| Formula | Space group | System | lab value | Theory | Remark | Computed band gap [eV] |
|---|---|---|---|---|---|---|
| MgLa3N | Pm-3m | - | - | HSE06 hybrid DFT | - | 0.00 |
| Sc4Au3Tl | R-3m, no. 166 | at 3 GPa | - | vdW-DF3-opt2 | - | 0.00 |
| skippenite (Bi2Se2Te) | R-3m, no. 166 | +0.75% biaxial strain in the (0001) plane | unstrained Bi2Se2Te (alloy, R-3m): band gap 0.25 eV (ARPES at 10-80 K) | mBJ | - | 1.07 |
| CuBiOTe | P4/nmm | +1.5% uniaxial strain along [100], other dimensions held | unstrained CuBiOTe (P4/nmm): band gap 0.4 eV (approximate value) | HSE06 hybrid DFT | doubtful | 0.43 |
| YTiCu | P4/nmm | - | - | DFT-LDA | - | 0.00 |
| Cs4Li4PoTe3 | I4mm | - | - | HSE06 hybrid DFT | - | 2.83 |
| ScC3O6H3 | R3m, no. 160 | - | - | vdW-DF-cx | - | 3.44 |
| Br3F | Cmc21, no. 36 | - | - | DD-r2SCANH | - | 4.14 |
| rock-salt PbSe | Fm-3m | -3.6% uniaxial strain along [111], other dimensions held | unstrained PbSe (Fm-3m): band gap 0.26 eV (295 K, optical absorption edge) | B3LYP | - | 1.12 |
| Pd4InGaAl4 | C2/m, no. 12 | -1% uniaxial strain along [001] | - | HISS | - | 0.00 |
| NiAgC4N4 | Cmcm, no. 63 | - | - | HSE06+D3(BJ) | - | 2.24 |
| Sc2PBi | P63/mmc, no. 194 | +0.5% biaxial strain in the (11-20) plane | - | HSE06 hybrid DFT | - | 0.00 |
| orthorhombic InVO4 | - | +0.8% uniaxial strain along [100] | - | HSE06 hybrid DFT | - | 4.69 |
| Pd3CoAg2 | P4/mmm, no. 123 | - | - | DFT-LDA | - | 0.00 |
| Zr5Zn | P-62m, no. 189 | +1.5% shear strain between [1-100] and [11-20] | - | DFT-LDA | - | 0.00 |
| OsTlCl6 | R-3m, no. 166 | - | - | DFT (PBEsol) | - | 0.51 |
| CdAgGaSe2S | P1, no. 1 | on the lattice of MgAgGaSe2S | - | HSE06 hybrid DFT | - | 1.20 |
| AcInSe2 | P21/m, no. 11 | - | - | HSE06 hybrid DFT | - | 1.94 |
| Ga8PAs6Sb | R3m, no. 160 | - | - | PBEsol0 | - | 1.04 |
| Zr3ZnN | Pm-3m, no. 221 | - | - | revTPSS | - | 0.00 |
| InGaTe2S | Cm, no. 8 | - | - | HSE06+D3(BJ) | - | 0.92 |
| Ti3Pt2Si | P4/mmm, no. 123 | - | - | HSEsol | - | 0.00 |
| AlNO4 | I-4, no. 82 | - | - | WC | - | 5.91 |
| zircon-type LuVO4 | - | -1% uniaxial strain along [110] | unstrained LuVO4 (I41/amd): band gap 3.87 eV (luminescence excitation spectra) | r2SCAN+D3(BJ) | - | 3.31 |
| MgCd3S4 | P-43m | -1.6% biaxial strain in the (001) plane | - | DD-PBE0 | - | 2.96 |
| Mg2Al2S3Te2 | P-3m1, no. 164 | -1.6% biaxial strain in the (0001) plane | - | HSE06+D3 | - | 2.87 |
| Sr2In2O5 | P4/mmm, no. 123 | - | - | DD-PBE0+SOC | - | 2.19 |
| gamma-InSe | R3m | -3% biaxial strain in the (0001) plane | unstrained InSe (rhombohedral, R3m): band gap 1.32 eV (indirect) | HSEsol | - | 1.64 |
| ScVO2Br2 | Pmm2 | - | - | rVV10 | - | 0.00 |
| Ga2Al3N5 | R3m, no. 160 | -1.2% biaxial strain in the (0001) plane | Al0.6Ga0.4N (alloy, wurtzite, P63mc): band gap 4.72 eV (film, 295 K, optical transmission) | HSE06 hybrid DFT | - | 4.24 |
| KAlO2 | P-3m1, no. 164 | - | - | HSE06 hybrid DFT | - | 6.32 |
| Pd3Au3Cu3InSn2 | P-1, no. 2 | - | - | HSE06 hybrid DFT | - | 0.00 |